Calculated properties

BaSr2Mn2Si4O14 in No. 5
functional: r2SCAN+U
average volume per atom: 12.8 Å^3/atom
experiment: volume = 12.65 Å³/atom (diffraction)

LaFe4Al8 in No. 1
functional: r²SCAN
average volume per atom: 15.4 Å^3/atom

ferric oxide in No. 187
functional: r2SCAN+U
average volume per atom: 16.4 Å^3/atom
experiment: Fe2O3 (R-3c): volume = 10.09 Å³/atom (diffraction)

In3Mo4N8 in No. 194
functional: r²SCAN
average volume per atom: 11.7 Å^3/atom

Sc4InN5 in No. 129
functional: r²SCAN
average volume per atom: 11.6 Å^3/atom

AlSi2Bi in No. 12, nonmagnetic calculation
functional: r2SCAN+rVV10
average volume per atom: 22.8 Å^3/atom

BaMg3O4 in No. 8
functional: r²SCAN
average volume per atom: 14.8 Å^3/atom

MoAu3P2 in No. 6
functional: r2SCAN+rVV10
average volume per atom: 16.1 Å^3/atom

RuPd3P5 in No. 9
functional: r2SCAN+rVV10
average volume per atom: 15.6 Å^3/atom

CuInXeBr4 in P2/c
functional: r2SCAN+rVV10
average volume per atom: 36.5 Å^3/atom

IrSe2 in P-3m1, no spin
functional: r2SCAN+rVV10
average volume per atom: 21.5 Å^3/atom
experiment: IrSe2 (Pnma): volume = 19.35 Å³/atom (diffraction)

PdRu2O4 in No. 10
functional: r²SCAN
average volume per atom: 13.5 Å^3/atom

GaRhF6 in R-3
functional: r²SCAN
average volume per atom: 11.6 Å^3/atom

Pd2Cu2H in No. 64
functional: r²SCAN
average volume per atom: 11.1 Å^3/atom

Hf2SeBr2 in No. 194
functional: r2SCAN+D4
average volume per atom: 22.6 Å^3/atom

TaFe2Rh in P4/mmm
functional: r²SCAN
average volume per atom: 13.7 Å^3/atom

BaZn3O4 in No. 62
functional: r²SCAN
average volume per atom: 14.1 Å^3/atom

titanium diselenide in No. 167
functional: r2SCAN+rVV10
average volume per atom: 23.2 Å^3/atom
experiment: TiSe2 (P-3m1): volume = 21.60 Å³/atom (diffraction)

Mn11CoGe4 in No. 25
functional: r²SCAN
average volume per atom: 13.8 Å^3/atom

Mn2RhTe6 in P-31m
functional: r2SCAN+rVV10
average volume per atom: 25.8 Å^3/atom

B12OS in No. 160
functional: r2SCAN+rVV10
average volume per atom: 8.0 Å^3/atom

Ca2CuInGeAs in No. 11
functional: r²SCAN
average volume per atom: 21.7 Å^3/atom

GaSiSb in No. 143
functional: r2SCAN+rVV10
average volume per atom: 25.8 Å^3/atom

Tl5Te2Cl in No. 140
functional: r2SCAN+rVV10
average volume per atom: 32.0 Å^3/atom

Ca2Fe3Si4 in No. 63
functional: r²SCAN
average volume per atom: 16.4 Å^3/atom

Cr2Se2IBr in Pm
functional: r2SCAN+rVV10
average volume per atom: 24.6 Å^3/atom

Nd2Cu3O6 in No. 12
functional: r2SCAN+U
average volume per atom: 12.5 Å^3/atom

Pr2RuO5 in No. 85
functional: r²SCAN
average volume per atom: 14.2 Å^3/atom

TiTa2W2B4C3 in P-6m2
functional: r²SCAN
average volume per atom: 9.8 Å^3/atom

IrCuSi2 in Pmc21
functional: r²SCAN
average volume per atom: 13.8 Å^3/atom

lammerite (copper(II) arsenate)
functional: r2SCAN+U
average volume per atom: 11.1 Å^3/atom
experiment: volume = 11.85 Å³/atom (diffraction)

K2Ba2SCl4 in No. 6
functional: r²SCAN
average volume per atom: 32.1 Å^3/atom